Computed values

Within HSEsol, TlAlI4 (Pmn2_1, No. 31) is found to have a magnetic moment of 0.0 μB/atom.
Within HSE, Tl4AuBr3 (I-43m, No. 217) is found to have a computed bandgap of 0.9 eV.
CsCuTe (P6_3/mmc, No. 194) was studied in r²SCAN, where its heat of formation equals -0.7 eV/atom.
Within r2SCAN+U, LiVMoF6 (R3) is found to have a calculated density of 3.93 g/cc and an energy relative to competing phases of 41 meV atom⁻¹.
La2NiFeO6 (R-3, No. 148) was studied in r2SCAN+U (remark: the magnetic order is undecided), where its magnetic moment equals 0.6 μB/atom.
SrMn5O6 (P31m, No. 157) was studied in r2SCAN+U, where its heat of formation equals -2.1 eV/atom.
Within GGA-PBE, IrBe (Pm-3m) is found to have a calculated density of 15.23 g/cc, a cohesive energy Ec of 6.09 eV/atom and a D(EF) of 0.60 per eV per atom.
Within rev-vdW-DF2, K2Pt3Ga (R-3m, No. 166) is found to have a computed bandgap of 0.0 eV.
Ag2MoO4 (Fd-3m) was studied in r²SCAN, where its calculated density equals 6.21 g/cc, its energy relative to competing phases equals -25 meV atom⁻¹ and its cohesive energy Ec equals 4.56 eV/atom. As measured, Ag2MoO4 (Fd-3m) has a density of 6.18 g/cm³ (cubic, 298 K).
Within r²SCAN, BaCdSi (I4_1md, No. 109) is found to have a computed bandgap of 0.0 eV.
Within GGA-PBE, alpha-sodium manganese dioxide is found to have a heat of formation of -1.7 eV/atom.
GdCu2Si2 (I4/mmm, No. 139) was studied in r²SCAN, where its heat of formation equals -0.6 eV/atom.
BP3N6 (P-1) was studied in GGA-PBE, where its computed bandgap equals 3.8 eV.
Tl2Ba2O5 (Cc, No. 9) was studied in r²SCAN, where its calculated density equals 7.67 g/cc and its cohesive energy Ec equals 4.26 eV/atom.
TiTaOs2 (P4/mmm, No. 123) was studied in GGA-PBE, where its calculated density equals 16.34 g/cc, its cohesive energy Ec equals 8.04 eV/atom and its D(EF) equals 0.74 per eV per atom.
Gd2CO (I4_1/amd, No. 141) was studied in r²SCAN, where its magnetic moment equals 3.5 μB/atom.
LiScZrO4 (Pca21) was studied in r²SCAN, where its cell volume per atom equals 12 Å^3/atom.
LaNi2 (P6/mmm, No. 191) was studied in GGA-PBE, where its cell volume per atom equals 19 Å^3/atom. Experimentally, LaNi2 (Fd-3m) has a volume of 15.86 Å³/atom (diffraction).
Within r²SCAN, LiPaO3 (R3c, No. 161) is found to have a heat of formation of -3.4 eV/atom.
Within r2SCAN, at 0 K, by one route, orthorhombic beryllium silicon nitride is found to have a spontaneous electric polarisation (Ps) of 163.6 μC/cm².
Within r2SCAN+D3, ZrTiBr4 (Pmn21) is found to have a cell volume per atom of 25 Å^3/atom.
hexagonal FeNiGe was studied in r²SCAN, where its calculated density equals 8.54 g/cc, its energy relative to competing phases equals 50 meV atom⁻¹, its cohesive energy Ec equals 4.53 eV/atom and its D(EF) equals 0.47 per eV per atom.
Within r²SCAN, GdYPt2In (P4_2/mnm, No. 136) is found to have a calculated density of 11.23 g/cc, an energy relative to competing phases of 31 meV atom⁻¹, a cohesive energy Ec of 5.54 eV/atom and a D(EF) of 0.61 per eV per atom.
As2S3 (Cm) was studied in HSE, where its computed smallest direct gap equals 1.35 eV. Measurements on As2S3 (phase not stated) find a smallest direct gap of 2.8 eV (single crystal, absorption).
Within r²SCAN, ZrCuSiP (P4/nmm) is found to have an elastic shear modulus of 96 GPa.
LaRh3GaGe (P-6m2) was studied in r²SCAN, where its magnetic moment equals 0.0 μB/atom.
YCo2B2 (I4/mmm, No. 139) was studied in r²SCAN, where its magnetic moment equals 0.0 μB/atom.
Within GGA-PBE, strontium nitride bromide (Sr2NBr) (R-3m, No. 166) is found to have a calculated density of 4.47 g/cc, an energy relative to competing phases of -150 meV atom⁻¹ and a cohesive energy Ec of 3.76 eV/atom.
monoclinic germanium arsenide was studied in r2SCAN+D4, where its calculated density equals 5.14 g/cc and its energy relative to competing phases equals -12 meV atom⁻¹. Measurements on it find a density of 5.37 g/cm³ (SiAs type, directly measured density).
Within r²SCAN, CoNbO4 (I4_1md, No. 109) is found to have a calculated density of 5.85 g/cc, an energy relative to competing phases of 68 meV atom⁻¹ and a cohesive energy Ec of 5.92 eV/atom.
Within r2SCAN+U, Sr3Mn3W2O12 (P1, No. 1) is found to have a cell volume per atom of 13 Å^3/atom.
La2CuRhO6 (R-3, No. 148) was studied in r2SCAN+rVV10, where its magnetic moment equals 0.2 μB/atom.